KCdGeF7 in C2 / HSE / calculated band gap: 6.39 eV
hexagonal CaCu5 in No. 191 / r²SCAN / net moment: 0.00 μB per atom
KLi6I7 in Cmc21 / r2SCAN+rVV10 / volume: 34.7 Å³ per atom
delafossite copper scandium oxide in No. 166 / r2SCAN+rVV10 / density: 4.63 g/cm³ / energy above competing phases: 21 meV/atom / cohesive energy: 6.13 eV/atom
chalcopyrite LiGaTe2 in I-42d / r2SCAN, static, by perturbation theory / powder-averaged static d: 42.80 pm/V / largest static d for like polarisations: 58.48 pm/V
orthorhombic ordered Hf0.5Ti0.5Si in No. 38 / r²SCAN / net moment: 0.00 μB per atom
monoclinic Li2CS3 in No. 15 / LDA / depth of absorption at 30.4 nm by TDDFT: 196.0 nm / depth of absorption at 58.4 nm by TDDFT: 19.4 nm / reflectance at 30.4 nm by TDDFT: 0.15 % / reflectance at 58.4 nm by TDDFT: 5.5 % / depth of absorption at 30.4 nm over that at 58.4 nm: 10.1
PtBiH in P-6m2 / r2SCAN+rVV10 / energy of formation: 0.15 eV per atom
CsGaS2-mC16 / r2SCAN+rVV10 / net moment: 0.00 μB per atom
tetragonal MgZr3Fe8 in No. 115 / r²SCAN / density: 7.07 g/cm³ / energy above competing phases: 24 meV/atom / cohesive energy: 4.81 eV/atom / states at Fermi level: 0.42 per eV per atom
tetragonal BaBi2Sb in No. 123 / r2SCAN+rVV10 / width of the hyperbolic range of photon energy: 0.00 eV / chroma C*: 6 / lightness L*: 88 / redness a*: 1 / yellowness b*: 6 / least plasma energy over polarisations: 6.26 eV
CoTi2S4 in Fd-3m / PBEsol, Reuss's bound at 300 K / Reuss bulk modulus at 300 K by PBEsol: 102.2 GPa
rhombohedral In2ONCl in No. 166 / r2SCAN+rVV10 / net moment: 0.00 μB per atom
orthorhombic Th4Pt2Cd3 in No. 65 / GGA-PBEsol / density: 11.87 g/cm³ / states at Fermi level: 1.04 per eV per atom
NaTaO3 in R3c / r2SCAN+rVV10 / density-of-states mass of the electrons: 2.024 mₑ / electron mass in the lightest direction: 0.59 mₑ / electron mass in the heaviest direction: 0.69 mₑ / electrons' distance to the next band at their edge: 0.00 eV / density-of-states mass of the holes: 16.602 mₑ / hole mass in the lightest direction: 3.788 mₑ
SrBeF4 in Pna21 / r2SCAN, of the electrons alone, at long wavelengths / refractive index: 1.454 / birefringence: 0.010
WC-type niobium nitride / anisotropic Eliashberg theory in PBEsol / superconducting temperature by anisotropic Eliashberg theory: 0.0 K [experiment: NbN (Fm-3m): superconducting temperature 17.3 K]
orthorhombic TiNiSi / r²SCAN / root-mean-square Fermi velocity: 2.28 10⁵ m/s
Al(SCN)S in P21/m / LDA / volume: 16.4 Å³ per atom
triclinic In2O2(CO3) in No. 1 / HSE / energy of formation: -1.49 eV per atom
tetragonal Li9Zn2P2F7 in No. 129 / r²SCAN / calculated least direct gap: 1.25 eV
tetragonal NaAuF4 (sodium tetrafluoroaurate) in No. 127 / r²SCAN / energy above competing phases: 18 meV/atom
rhombohedral TlSbSe2 in No. 160, gap: HSE06, wavelength: 589, thickness: 500 / r2SCAN with independent particles and HSE06's gap, where absorption reaches 1 per μm / photon energy at which absorption reaches 1 per μm: 0.68 eV
orthorhombic Tm4IrHg3 in No. 65 / GGA-PBEsol / mean linear thermal expansion at 300 K in the full quasi-harmonic approximation by PBEsol: 13.5 10⁻⁶/K / share of the positive part of the expansion at 300 K that modes with a negative Grüneisen parameter cancel, by PBEsol: 0.0 %
rhombohedral SrHgO2 in No. 166, temperature: 300, bands: hse06, carriers: holes, doping: 19 / phonons at Γ and the response to a field (r2SCAN) / static permittivity, as AMSET was given it: 6.9 / polar phonon's effective energy: 40 meV
tetragonal MgMnHf2N4 in No. 119 / r²SCAN / net moment: 0.56 μB per atom
tetragonal tungsten trioxide in No. 130 / r²SCAN / energy of formation: -2.31 eV per atom [experiment: WO3 (P21/c): formation enthalpy -200 kcal/mol]
rhombohedral AlTa2N3 in No. 160 / r²SCAN / net moment: 0.00 μB per atom
monoclinic SrLaFe2N3 in No. 5 / r2SCAN, averaged at 300 K / mean hole mass: 1.60 mₑ
tetragonal Na7Pd4As in No. 123 / r²SCAN / density: 3.33 g/cm³ / energy above competing phases: 191 meV/atom / cohesive energy: 2.32 eV/atom / states at Fermi level: 0.37 per eV per atom
tetragonal La2SnSbTe2 in No. 115 / GGA-PBEsol / resistivity at 300 K of a square wire 8 nm wide: 70.8 μΩ cm
Li2Ba4Cd3P6 in Cmcm / HSE / calculated band gap: 1.09 eV